Calculated properties

Q: What does r²SCAN give for HfTi2Cu (P4/mmm)?
A: The density is 8.23 g/cm3, the energy above the lowest-energy combination of other phases is 165 meV atom⁻¹, the atomization energy per atom is 4.84 eV/atom and the density of states at the Fermi level is 1.04 per eV per atom.

Q: What does HSE06 give for Ba3Te2O9 (P63/mmc)?
A: The calculated band gap is 4.49 eV.

Task: estimate the r2SCANh result for monoclinic La2Ti2O7.
Answer: static dielectric constant 57.5
In the lab, it shows a static permittivity of 46 (perovskite layer, ceramic, 298 K, textured, free (unclamped)).

Q: What does r²SCAN give for Ba2MoO5 (P4mm)?
A: The electronic contribution to the dielectric constant is 3.75, the lowest optical phonon frequency at Γ is 59 cm⁻¹, the highest optical phonon frequency for q → 0 including the nonanalytic term is 864 cm⁻¹ and the average frequency ω_avg of the polar lattice vibrations is 124 cm⁻¹.

Task: estimate the r²SCAN result for ScTi2B6 (P6/mmm).
Answer: E_form -1.04 eV/atom

Task: estimate the r2SCAN+U result for Cr5O12 (P213).
Answer: largest local moment 2.28 μ_B, magnetization 0.00 T and energy of the lowest non-ferromagnetic order relative to the ferromagnetic state -12 meV per magnetic atom

Q: What does r2SCAN+rVV10 give for TlNbO3 (P4mm)?
A: The net spin moment is 0.00 μB per atom.

Q: What does r2SCAN+rVV10 give for YNb3S6 (P6322)?
A: The net spin moment is 0.00 μB per atom.

Task: estimate the HSE06 result for rock-salt CaO.
Answer: calculated direct band gap 5.73 eV, density 3.37 g/cm3 and energy above the lowest-energy combination of other phases -919 meV atom⁻¹
As measured, it has a smallest direct gap of 6.88 eV (NaCl structure, 2 K, at X) and a density of 3300 kg/m³ (cubic, 293 K).

Q: What does r²SCAN give for Cu3Mg2SbO6 (R-3c)?
A: The LTC in the direction of easiest heat flow at 300 K from the phonon Boltzmann equation at the r2SCAN level is 17.67 W/m·K.

Q: What does HSE06+D3 give for Ag2MgGeTe4 (I-4)?
A: The net spin moment is 0.00 μB per atom.

Task: estimate the Boltzmann equation in r2SCAN+U result for K5Cu3O4 (P-1) (temperature: 300).
Answer: average lattice thermal conductivity at 300 K (r2SCAN+U) 1.01 W/m·K, lowest directional κ_L at 300 K (r2SCAN+U, phonon BTE) 0.68 W/m·K, κ_L,max/κ_L,min at 300 K from the r²SCAN+U phonon BTE 1.99, average phonon linewidth-to-frequency ratio at 300 K from the Boltzmann transport equation with r2SCAN+U 5.01 % and κ_C/(κ_P + κ_C) at T = 300 K (r2SCAN+U phonon BTE) 30.65 %

Q: What does HSE06 give for Ba3PdO4 (Pnma)?
A: The calculated direct band gap is 3.56 eV and the calculated band gap with SOC is 3.51 eV.

Task: estimate the HSE06 result for SrLaZrTaO4N2 (P21) (remark: without LO-TO splitting).
Answer: highest-frequency Γ mode without LO–TO splitting 904 cm⁻¹

Q: What does r²SCAN give for HgZn2Sb3 (P21/c) (remark: without scattering by electrons)?
A: The lattice contribution to the thermal conductivity along a at 300 K (Boltzmann transport, r2SCAN functional) is 0.52 W/m·K, the b-axis κ_l at T = 300 K obtained by solving the BTE with the r²SCAN functional is 0.64 W/m·K, the κ_ph ∥ c (300 K, BTE, r2SCAN) is 1.04 W/m·K, the isotope-pure κ_ph at T = 300 K, averaged over directions (BTE, r2SCAN) is 0.74 W/m·K and the LTC in the direction of easiest heat flow at 300 K from the phonon Boltzmann equation at the r2SCAN level is 1.04 W/m·K.

Task: estimate the r²SCAN result for monoclinic CaSi2O5.
Answer: density 3.64 g/cm3, energy above the lowest-energy combination of other phases 61 meV atom⁻¹ and atomization energy per atom 6.32 eV/atom

Task: estimate the linear response in PBEsol result for ordered W0.25Mo0.75Re (Pmm2).
Answer: EPC constant λ 1.38

Task: estimate the r2SCAN with the coupling to phonons result for TiNb6MoC8 (Fm-3m) (spin-orbit: if heavy).
Answer: Sommerfeld coefficient γ (r2SCAN, SOC-corrected where applicable) 22.85 mJ/(mol K²)

Task: estimate the r²SCAN result for W3O7N (Amm2).
Answer: density 7.63 g/cm3, energy above the lowest-energy combination of other phases 47 meV atom⁻¹, atomization energy per atom 6.43 eV/atom and density of states at the Fermi level 0.19 per eV per atom

Task: estimate the r2SCAN+U result for BaCu14O8 (C2/c).
Answer: B_0 66 GPa

Q: What does r²SCAN give for Sr4La5C18 (P4/mmm)?
A: The modulus of elasticity in shear is 32 GPa and the Young's modulus of elasticity is 84 GPa.

Q: What does r2SCAN+rVV10 give for MgAl2 (P4/nmm)?
A: The hyperbolic bandwidth is 0.00 eV, the CIELAB chroma C*_ab is 1, the L* is 96, the a* (CIE 1976 L*a*b*) is 0.00, the CIE b* is -1 and the smallest eigenvalue of the plasma frequency tensor is 8.36 eV.

Task: estimate the Boltzmann equation in r2SCAN+U result for CuCrO2 (R-3m) (temperature: 300) (remark: without scattering by spins).
Answer: average lattice thermal conductivity at 300 K (r2SCAN+U) 67.0 W/m·K, lowest directional κ_L at 300 K (r2SCAN+U, phonon BTE) 62.76 W/m·K and κ_L,max/κ_L,min at 300 K from the r²SCAN+U phonon BTE 1.20
In experiments on it, the thermal conductivity is 5.5 W/(m K) (polycrystal, 300 K).

Q: What does r²SCAN give for Cs2Ni2W3O12 (P213) (temperature: 300) (remark: without scattering by spins)?
A: The LTC in the direction of easiest heat flow at 300 K from the phonon Boltzmann equation at the r2SCAN level is 0.86 W/m·K, the isotope-pure κ_ph at T = 300 K, averaged over directions (BTE, r2SCAN) is 0.86 W/m·K, the lattice contribution to the thermal conductivity along a at 300 K (Boltzmann transport, r2SCAN functional) is 0.86 W/m·K, the b-axis κ_l at T = 300 K obtained by solving the BTE with the r²SCAN functional is 0.86 W/m·K and the κ_ph ∥ c (300 K, BTE, r2SCAN) is 0.86 W/m·K.

Task: estimate the isotropic Eliashberg theory in r2SCAN result for Y4Se3S (R-3m).
Answer: isotropic Eliashberg T_c 1.5 K

Task: estimate the HSE06 result for ZnGa2SnP4 (I-4).
Answer: calculated direct band gap 1.89 eV and calculated band gap with SOC 1.76 eV

Task: estimate the r²SCAN result for KNaLiP7 (P212121).
Answer: E_form -0.42 eV/atom

Q: What does r2SCAN+rVV10 give for the (100) surface of SeO2 (P21)?
A: The specific surface energy is 0.25 J/m^2.

Q: What does HSE06 give for Na2PdH4 (Cmce)?
A: The calculated band gap is 0.99 eV.

Q: What does r²SCAN give for the Ag2Cd2GaAsTe6 (0 1 0) surface (Cm)?
A: The specific surface energy is 0.18 J/m^2.

Task: estimate the GGA-PBEsol result for SnSb2 (P-3m1).
Answer: density 7.08 g/cm3, energy above the lowest-energy combination of other phases 28 meV atom⁻¹ and density of states at the Fermi level 0.54 per eV per atom

Task: estimate the HSE06 result for ZnGaF5 (P-1) (carriers: electrons).
Answer: smallest principal electron effective mass (HSE06) 0.46 m_0, HSE06 electron effective mass along the heaviest direction 0.50 m_0, assured electron DOS mass m_de calculated with the HSE06 hybrid functional 0.48 m_0, HSE06 Fermi surface complexity factor for electrons 1, assured electron complexity factor (HSE06) 1 and smallest vertical energy difference, up to 5 eV, between the electron band and the next band near the conduction band edge in HSE06 3.74 eV